Simulation summary

SrIr3Cu2 [No. 191] by r²SCAN → largest magnetic moment from the spin density integrated over an atomic sphere 0.42 μ_B
Cr6CN [No. 2] by r²SCAN → largest magnetic moment from the spin density integrated over an atomic sphere 2.19 μ_B
Sr2CrPt3As4 [No. 115] by r²SCAN → largest magnetic moment from the spin density integrated over an atomic sphere 3.42 μ_B
Na4CoO3 [No. 9] by r2SCAN+U → largest magnetic moment from the spin density integrated over an atomic sphere 2.38 μ_B, energy of the lowest competing magnetic order relative to the lowest altermagnetic order -0.4 meV per magnetic atom
FeIn2S4 [I-42m] by r2SCAN+rVV10 → largest magnetic moment from the spin density integrated over an atomic sphere 3.27 μ_B
ZnFeF5 [P21/c] by r2SCAN+U → largest magnetic moment from the spin density integrated over an atomic sphere 4.05 μ_B, energy of the lowest competing magnetic order relative to the lowest altermagnetic order -1.2 meV per magnetic atom
Rb3Ac2NpS6 [No. 12] by r2SCAN+rVV10 → largest magnetic moment from the spin density integrated over an atomic sphere 3.68 μ_B
Sc4Co3Ir [No. 47] by r²SCAN → largest magnetic moment from the spin density integrated over an atomic sphere 1.24 μ_B
KTl2TcI8 [No. 10] by r2SCAN+rVV10 → largest magnetic moment from the spin density integrated over an atomic sphere 2.04 μ_B
RbVBr3 [No. 165] by r2SCAN+U+rVV10 → largest magnetic moment from the spin density integrated over an atomic sphere 2.54 μ_B, average spin splitting in the highest 1 eV of occupied states 0.002 eV, average spin splitting in the lowest 1 eV of unoccupied states 0.008 eV, energy of the lowest competing magnetic order relative to the lowest altermagnetic order 0.1 meV per magnetic atom [experiment: RbVBr3 (P63cm): ordered moment = 1.53 μB (for V, at a low temperature, by neutron scattering)]
NaAg2PdCl8 [P2/m] by r²SCAN → largest magnetic moment from the spin density integrated over an atomic sphere 0.18 μ_B
CrTi3Se6 [R-3] by r²SCAN → largest magnetic moment from the spin density integrated over an atomic sphere 3.32 μ_B
FeAu2InO6 [No. 15] by r2SCAN+U → largest magnetic moment from the spin density integrated over an atomic sphere 3.98 μ_B
Ti6Nb3Zn [No. 11] by r²SCAN → largest magnetic moment from the spin density integrated over an atomic sphere 0.86 μ_B
MoCrB2 [No. 119] by r²SCAN → largest magnetic moment from the spin density integrated over an atomic sphere 1.35 μ_B
Ca3Ni2Pd6Pt [No. 166] by r²SCAN → largest magnetic moment from the spin density integrated over an atomic sphere 0.75 μ_B
Ba2RuO2Se2 [No. 12] by r²SCAN → largest magnetic moment from the spin density integrated over an atomic sphere 1.11 μ_B
BaCrF5 [C2/c] by r2SCAN+U → largest magnetic moment from the spin density integrated over an atomic sphere 2.38 μ_B, average spin splitting in the highest 1 eV of occupied states 0.010 eV, average spin splitting in the lowest 1 eV of unoccupied states 0.002 eV, energy of the lowest competing magnetic order relative to the lowest altermagnetic order 0.0 meV per magnetic atom
VCo6Al5 [Cmmm] by r²SCAN → largest magnetic moment from the spin density integrated over an atomic sphere 0.87 μ_B
Rb3Ag2NpBr9 [P-3m1] by r2SCAN+U → largest magnetic moment from the spin density integrated over an atomic sphere 3.07 μ_B
Zr4Fe4Si7 [I4/mmm] by r²SCAN → largest magnetic moment from the spin density integrated over an atomic sphere 1.73 μ_B, energy of the lowest competing magnetic order relative to the lowest altermagnetic order -21 meV per magnetic atom
Ti4Nb2In3 [No. 12] by r²SCAN → largest magnetic moment from the spin density integrated over an atomic sphere 0.96 μ_B
LaFeSi2 [P-1] by r²SCAN → largest magnetic moment from the spin density integrated over an atomic sphere 1.98 μ_B
Ba2CoTaO6 [No. 71] by r2SCAN+U → largest magnetic moment from the spin density integrated over an atomic sphere 3.05 μ_B